Calculated properties

Q: What does PBE+D3(BJ) give for Bi at the Te position in hexagonal MoWSe₂Te₂ (space group No. 187) (+1.2% equibiaxial strain parallel to (0001), Bi doping level 12.5%)?
A: The a-axis lattice constant is 3.416 Å, the unit-cell parameter c is 13.33 Å, the mean distance between the dopant and its 3 nearest neighbours is 2.873 Å and the relative change in volume per atom is 0.790 %.

When Li2S (Fm-3m) is measured, a = 5.71 Å (fluorite, X-ray diffraction).
Task: estimate the DFT (r2SCAN) result for antifluorite Li2S (space group Fm-3m).
Answer: a-axis lattice constant 5.691 Å

Task: estimate the DFT (PBEsol) result for B at the Ge position (next to 1 Ge and 3 Si) in hexagonal Ge₃Si (space group No. 186) (biaxial ε_∥ = -1.6% on (0001), doping level 1/24).
Answer: a-axis lattice constant 3.903 Å, unit-cell parameter c 12.92 Å, mean distance between the dopant and its 4 nearest neighbours 2.120 Å and relative change in volume per atom -1.128 %

In the lab, MnCuO2 (P-1) shows a = 5.575, b = 2.88, c = 5.893 Å (triclinic distorted delafossite, C-1 setting, 2 K, neutron powder diffraction, on the paper's own axes).
Q: What does DFT (PBEsol) give for triclinic MnCuO₂ (space group No. 2)?
A: The a-axis lattice constant is 2.840 Å, the b-axis length is 3.078 Å and the unit-cell parameter c is 5.867 Å.

Task: estimate the DFT (PBEsol) result for a (311) film of AuGe2 (about 8 Å thick).
Answer: a-axis lattice constant 4.390 Å, b-axis length 14.56 Å, mean NN distance 2.584 Å and thickness between the outermost atoms 6.038 Å

Q: What does DFT (PBEsol) give for Ge at the P position (site 1 of 5) in rhombohedral AlIn₄P₅ (space group No. 160) (5% Ge-doped)?
A: The a-axis lattice constant is 4.103 Å, the unit-cell parameter c is 50.42 Å, the mean distance between the dopant and its 4 nearest neighbours is 2.519 Å and the relative change in volume per atom is 0.652 %.

Task: estimate the DFT (r2SCAN) result for Nb substituting for Zr in ZrTi2N3 (space group P-3m1) (25% Nb).
Answer: a-axis lattice constant 3.070 Å, unit-cell parameter c 7.549 Å, mean distance between the dopant and its 6 nearest neighbours 2.244 Å and relative change in volume per atom -1.061 %

Task: estimate the PBE+D3(BJ) result for Cl at the S position (site 1 of 4) in trigonal GaIn₃S₄ (space group No. 156) (25% Cl-doped).
Answer: a-axis lattice constant 3.754 Å, unit-cell parameter c 16.22 Å, mean distance between the dopant and its 3 nearest neighbours 2.794 Å and relative change in volume per atom -1.317 %

Task: estimate the DFT (PBEsol) result for tetragonal CSi₃ (space group No. 115).
Answer: a-axis lattice constant 3.411 Å, unit-cell parameter c 5.020 Å, D_calc 2.736 g/cm3, mean NN distance 2.053 Å and average distance between C and its 4 nearest neighbours 1.978 Å

Q: What does DFT (PBEsol) give for O substituting for C (site 1 of 3) in HfTa4C5 (space group R-3m) (1 in 20)?
A: The a-axis lattice constant is 3.163 Å, the unit-cell parameter c is 38.66 Å, the mean distance between the dopant and its 6 nearest neighbours is 2.327 Å and the relative change in volume per atom is -0.021 %.

Task: estimate the DFT (PBE) result for orthorhombic NiFeB₂ (space group No. 31).
Answer: a-axis lattice constant 3.073 Å, b-axis length 5.201 Å, unit-cell parameter c 3.963 Å, D_calc 7.140 g/cm3, mean NN distance 1.967 Å and shortest interatomic distance 1.845 Å

Q: What does DFT (PBEsol) give for W2Mo (space group P-3m1)?
A: The a-axis lattice constant is 4.448 Å, the unit-cell parameter c is 2.723 Å, the D_calc is 16.50 g/cm3, the mean NN distance is 2.722 Å and the shortest interatomic distance is 2.722 Å.